At the r²SCAN level, TiCr2Ir3 (C2/m, #12) shows a maximum atomic magnetic moment μ_max of 2.66 μB, a net magnetization of 0.00 T, an absolute spin polarisation at the Fermi level of 0.00 % and an E(lowest non-FM order) − E(FM) of -199 meV per magnetic atom.

According to r²SCAN, Ca3Co5Al2Si5 (Imm2, #44) has a modulus of rigidity (G) of 61 GPa and an E of 154 GPa.

At the r²SCAN+rVV10 level, Ni2Ir2S5 (P2/c, #13) shows a formation energy from the elements of -0.5 eV/atom.

According to r²SCAN, AgTeOF5 (C2/c, #15) has a cell volume per atom of 15 Å^3/atom.

At the r²SCAN level, Co6RhPt (Pmma, #51) shows a formation energy from the elements of -0.1 eV/atom.

At the r²SCAN+rVV10 level, NiCoMnMo4B7N7SeS7Cl6 (P-3, #147) shows a formation energy from the elements of -1.2 eV/atom.

According to r²SCAN, BaGa2TiO6 (P21/c) has a formation energy from the elements of -2.7 eV/atom.

At the r²SCAN level, MnHfN2 (P2/c, #13) shows a formation energy from the elements of -1.3 eV/atom.

According to r²SCAN+rVV10, Y2PtSe4 (P42/n) has a magnetic moment of 0.0 μ_B/atom.

According to r²SCAN, CaVO2 (R-3m) has a magnetic moment of 0.0 μ_B/atom.

According to r²SCAN, a (1 1 3) slab of YPd15Sn4 (P4/mmm, #123) has a surface formation energy of 1.4 J m-2.

At the r²SCAN level, Nb11MoSb4 (P-4m2, #115) shows a formation energy from the elements of -0.3 eV/atom.

According to r²SCAN, C14 FeBe2 (P63/mmc) has a cell volume per atom of 9 Å^3/atom. Experiment gives it a volume of 8.84 Å³/atom (diffraction).

According to r²SCAN+U+rVV10, Ga2TiO4Se (I4/mmm, #139) has a cell volume per atom of 14 Å^3/atom.

According to r²SCAN+U+rVV10, NiZrSnO6 (P321, #150) has a cell volume per atom of 11 Å^3/atom.

At the HSE06+D3 level, Sc2VTe5 (C2/m, #12) shows a D_calc of 6.14 g/cm³.